- ZnBi2Te4 in R-3m: DFT (LDA) volume 30 Å³/atom
- In2GaAl2P5 in R3m: PET-MAD-S 1.6 (machine-learned potential) volume 22 Å³/atom
- Ge9Si in R3m: DFT-PBEsol volume 22 Å³/atom
- Sc4TiN4P in Cm, biaxial ε∥ = -4.5%, (100) plane: MACE-MPA-0 (machine-learned potential) volume 12 Å³/atom
- Ge5C in P3m1: DFT-PBEsol volume 19 Å³/atom
- CsPbCl3 in R3m, biaxial ε∥ = +1%, (0001) plane: DFT-PBEsol volume 36 Å³/atom; vs measured: unstrained CsPbCl3 (Pm-3m): volume 35.22 Å³/atom (diffraction)
- KAgNiP2 in I-4m2: DFT-PBEsol volume 17 Å³/atom
- ScVNb2O8 in C222: DFT (r2SCAN) volume 13 Å³/atom